Crystal, Symmetry, System, Method, Remark, Net magnetic moment [μB/atom], experimental value
hexagonal B₂Mn, P6/mmm, using the NbB₂ cell parameters, DFT-HSE06, -, 1.34, "unstrained B2Mn (AlB2 type, P6/mmm): saturation moment per atom = 0.0833 μB (bulk magnetic measurements)"
tetragonal Fe₂Ni₄PdPt, P4/mmm, -, DFT (LDA), -, 1.15, -
FeB-type MnB, Pnma, "+1.5% uniaxial strain along [010], other dimensions held", DFT-PBEsol, -, 0.89, unstrained MnB (Pnma): saturation moment per atom = 0.96 μB (0 K)
RuAgCo, P3m1, on the lattice of RuIrCo, DFT-r2SCAN, -, 0.57, -
tetragonal NPuTe, P4/nmm, "+3% (001) biaxial strain, out-of-plane dimension fixed", PBEsol+SOC, -, 1.04, -
cubic Cl₃CsMn, -, -3% equibiaxial strain in (001), HLE17, -, 0.00, -
tetragonal Cd₅FeY, P4/mmm, +0.8% equibiaxial strain in (110), DFT-r2SCAN, not the ground state, 0.00, -
tetragonal Cu₄Ti₅W, P4/mmm, using the Ti₅WRu₄ cell parameters, DFT-PBEsol, -, 0.27, -
cubic CoGaRuTa, F4̄3m, +2% equibiaxial strain in (111), OFR2, -, 0.25, -
rhombohedral CaLa₂O₆Rh, R3̄, -2.25% equibiaxial strain in (0001), DFT-PBEsol, -, 0.10, -
monoclinic Al₄CoNb₂, Cm, ↑↓↑↓ spin stacking of (001) planes, DFT-HSE06, -, 0.00, -
wolframite-type MnMoO₄, P2/c, -2.25% equibiaxial strain in (001), LC-ωPBE, -, 0.83, -
L10 FeNi, P4/mmm, "+2.25% uniaxial deformation along [110], cell otherwise fixed", DFT-r2SCAN, -, 1.78, "unstrained Fe0.5Ni0.5 (alloy, Fm-3m): saturation moment per atom = 1.69 μB (experimental value quoted from Swartzendruber et al.)"
trigonal Mn₃Se₂Te₄Zn₃, P3m1, -, DFT-HSE06, "doubtful: the run may have ended in a false, metastable or unconverged electronic or spin state", 1.25, -
Ag2Cr3TaS8, R-3m, spins 120° order, sX-LDA, -, 0.00, -
tetragonal Co₃NbV₂, P4/mmm, -, DFT-r2SCAN, doubtful: it relaxed to a cell whose proportions differ from the given one's by over 8%, 0.96, -